Calculated properties

SOGGA gives a neutral Fe-on-Pt antisite in Fe3PtPd2 in Pmmm (36-atom cell, from the pure elements) (remark: doubtful: it includes the strain energy of another functional's geometry) a formation energy of 1.1 eV.

HSE gives the (10-10) Ag2LaMg surface in P63/mmc, #194 (film thickness 12.5 Å) a work function φ of 3.0 eV.

r²SCAN gives a substitutional Cu impurity at the Mg site in In6MgZr in P4/mmm, #123 (sublattice concentration 1/4) a length of lattice vector a of 6.450 angstrom, a c of 4.418 angstrom, a mean dopant-site bond length (CN = 12) of 3.296 angstrom and a per-atom volume change ΔV/V_0 of -0.110 %.

MACE-MPA-0 (machine-learned potential) gives As2LaPd7 in I4/mmm, #139 a B_0 of 112 GPa.

vdW-DF3-opt2 predicts that Hf2TiSe2Te4 in C2/m has a DOS within ~0.2 eV of E_F of 0.304 states/eV per atom.

r²SCAN predicts that Ge substituting for As (6-fold site) in Zn4As2Se in Cmcm (1 in 8) has a length of lattice vector a of 6.636 angstrom, a unit cell dimension b of 11.24 angstrom, a c of 7.937 angstrom, a mean dopant-site bond length (CN = 6) of 2.484 angstrom and a per-atom volume change ΔV/V_0 of -0.180 %.

WC gives the (001) Ru2W surface in I41/amd, #141 (film thickness 17.6 Å) a work function φ of 4.6 eV.

HSE predicts that the (001) surface of W3GaAl3Ge2 in C2 (20.0 Å film) has a computed band gap E_g of 0.0 eV.

r²SCAN predicts that α-O3W in P4/nmm, #129 has a volume of 14 Å³/atom. When it is measured, the volume is 13.83 Å³/atom (diffraction).

r²SCAN gives the (100) surface of GaAlAsSb in Pmm2 (14.6 Å film) a surface formation energy of 0.7 J/m2.

r2SCAN+D3(BJ)+SOC gives the (11-20) surface of Hf2TiSiC4 in P3m1 (5.1 Å film) an ionization energy of 3.1 eV.

r²SCAN gives a substitutional Si impurity at the Ge site in Ge2Ir in Fm-3m, #225 (sublattice concentration 1/16) an energy of substitution of -0.4 eV.

HSE predicts that the (001) CuHfSi4Zr surface in Cmcm, #63 (film thickness 5.5 Å) has a computed band gap E_g of 0.0 eV.

HSE predicts that Ga substituting for Cd (site 1 of 3) in Cd3HgSe4 in Pm (1 in 12) has a computed largest E_g near the Fermi energy of 0.866 eV and a computed occupied-unoccupied gap of 0.000 eV.

GGA-PBEsol predicts that the neutral Mg vacancy (6-fold site) in CuMg2O6Te in P1, #1 (30 atoms per supercell) (remark: doubtful) has a total spin moment per cell of 1 μ_B.

HSE gives Ge substituting for Ga in Zr6GaBi in Pm-3 (1 in 4) an energy of substitution of -0.3 eV.

vdW-DF2 predicts that a substitutional Sb impurity at the Zr site in K2Li2Te4Zr in C2, #5 (sublattice concentration 1/4) (remark: doubtful: it includes the strain energy of another functional's geometry) has an energy of substitution of 3.4 eV.

HSE gives the (100) ordered HfTa0.5Nb0.5Ge surface in Immm, #71 (film thickness 5.7 Å) a computed band gap E_g of 0.0 eV.

GGA-PBEsol predicts that CaCoP2Rh in I-4m2, #119 has a formation enthalpy of -1.0 eV per atom.

r²SCAN gives the (111) surface of Fr2TaCl6 in Fm-3m (12.0 Å film) a mean NN distance of 2.699 angstrom, an extent of the slab's atomic coordinates along the surface normal of 8.934 angstrom and a shortest nearest-neighbor distance of 2.407 angstrom.

r2SCAN+SOC predicts that Cu4PdYb in F-43m, #216 (remark: doubtful: the average over energy may be far from the value at the Fermi level itself, and can even change the other way) has a DOS within ~0.4 eV of E_F of 1.828 states/eV per atom.

DFT-LDA gives Ga2InSe2Te in Cm, #8 an effective mass of electrons of 0.08 mₑ.

GGA-PBEsol predicts that a substitutional Si impurity at the Al site in Al2Ti3Zn in P4/mmm, #123 (sublattice concentration 1/18) has a DOS within ~0.4 eV of E_F of 0.901 states/eV per atom.

GGA-PBEsol gives CuAu-ordered CuInS2 in P-4m2 an arithmetic mean of the Voigt and Reuss shear moduli of 26.50 GPa, a modulus of elasticity (Hill average) of 71.29 GPa, an elastic tensor component C11 of 124.4 GPa, an elastic tensor component C12 of 41.57 GPa and an elastic tensor component C13 of 65.08 GPa.